Calculations on CBr4 phase II (at 4 gigapascals) with HSE06+D3(BJ) yield a volume per atom of 23.4 A^3/atom. When CBr4 (C2/c) at ambient pressure is measured, the volume is 31.88 Å³/atom (diffraction).

With PBEsol, we obtain for Pb3Cd2S3Te2 in R3m, rhombohedral (-1.5% uniaxial deformation along [1-100]) a volume per atom of 26.0 A^3/atom.